Calculated properties

According to BEEF-vdW, A-type Y2O3 has a V/N of 13.9 A^3/atom. In the lab, Y2O3 (Ia-3) shows a volume of 14.89 Å³/atom (diffraction). According to r2SCAN, CdZnSi2P4 [I-4] has a directionally averaged hole effective mass (harmonic mean) of 0.352 m_e. At the AM05 level, Ca2LaAlO [P4/mmm] shows a V/N of 23.0 A^3/atom. According to PBEsol, SbGa3N2As2 [P3m1] has a formation energy per atom of -0.07 eV atom⁻¹. According to PET-OMAD-S+D3(BJ) (machine-learned potential), MgCd7SSe7 [P3m1] (biaxially strained by -1.5% in the (0001) plane) (remark: without LO-TO splitting) has an ω_max(Γ) of 317 cm^-1. According to HSE06, Ti2Co [I4/mcm] has a lowest optical phonon frequency at Γ (imaginary shown as negative) of 147.6 cm^-1. According to PET-OMAD-S (machine-learned potential), In5Ga2P7 [I-4m2] (with the lattice vectors of In5Ga2As7) has a lowest optical phonon frequency at Γ (imaginary shown as negative) of 42.17 cm^-1. At the HSE06+D3(BJ) level, Zr2SnS2Se4 [P3m1] (uniaxial [11-20] strain of +1.2%) shows a computed Eg (direct) of 1.572 eV, a strain energy Es of 1.228 meV atom⁻¹ and a σ (uniaxial, tension positive) of 1.437 GPa. At the r2SCAN level, CsNaS [P-6m2] shows a V/N of 32.4 A^3/atom. In experiments on CsNaS (P4/nmm), the volume is 30.43 Å³/atom (diffraction). At the r2SCAN level, ordered Si0.5Sn0.5 [Fmmm] (biaxially strained by -0.8% in the (010) plane) shows a V/N of 28.2 A^3/atom. At the PBEsol+D3(BJ) level, SnGe2SiS8 [P-4] (remark: doubtful) shows a directionally averaged hole effective mass (harmonic mean) of 1.385 m_e. At the PBEsol+DMFT level, RuCo2Al3 [P4/mmm] shows a largest screened d-shell local moment in the paramagnetic phase of 0.120 μ_B, a maximum instantaneous local moment of a d shell of 1.360 μ_B and a mass enhancement m*/m of 1.292. According to rVV10, V2S3Se [Pm] has a V/N of 18.5 A^3/atom. At the PBEsol level, BaRaZrSnO6 [F-43m] shows an ε(0) of 26.2. According to rVV10, Bi3SbP4S4 [P1] has a formation energy per atom of -0.12 eV atom⁻¹. At the HISS+SOC level, MgCd2HgSeTe3 [Cm] shows a computed Eg (direct) of 1.307 eV. According to rVV10, Ti2TaNbCu8 [C2/m] has a DOS within ~0.4 eV of EF of 0.460 states/eV per atom. At the LDA level, SrGeN2 [I-42d] shows an average electron effective mass of 0.30 m_e. At the rVV10 level, La10CuAu [I4/mmm] (remark: doubtful: it includes the strain energy of another functional's geometry) shows a formation energy per atom of -0.15 eV atom⁻¹. At the r2SCAN level, Pb3Sn3S4Se2 [P3m1] (remark: doubtful: the gap is so narrow that the bands may be inverted) shows a directionally averaged hole effective mass (harmonic mean) of 0.172 m_e. At the mBEEF level, ordered TaGe0.25Sn0.75 [P-43m] (remark: doubtful) shows a DOS within ~0.2 eV of EF of 0.942 states/eV per atom. At the MACE-MPA-0 (machine-learned potential) level, Sr6ZrO8 [Fm-3m] shows a V/N of 17.8 A^3/atom. At the PBEsol level, Ba2InPO6 [Fm-3m] (biaxially strained by +2.25% in the (001) plane) (remark: without LO-TO splitting) shows an ω_max(Γ) of 717 cm^-1. At the optB86b-vdW level, VRhGe [F-43m] shows a lowest optical phonon frequency at Γ (imaginary shown as negative) of 214.9 cm^-1.